hexagonal delafossite ScCuO2, uniaxial ε_[1-100] = -3%, ε⊥ = 0
functional: HSE12
theoretical minimum vertical band gap: 4.164 eV
measured: unstrained ScCuO2 (3-layer polytype, R-3m): optical gap = 3.88 eV (powder, UV-vis absorption spectra)

orthorhombic Sc3InAl2N6 (space group Pmmm, No. 47)
functional: HSE
theoretical minimum vertical band gap: 1.924 eV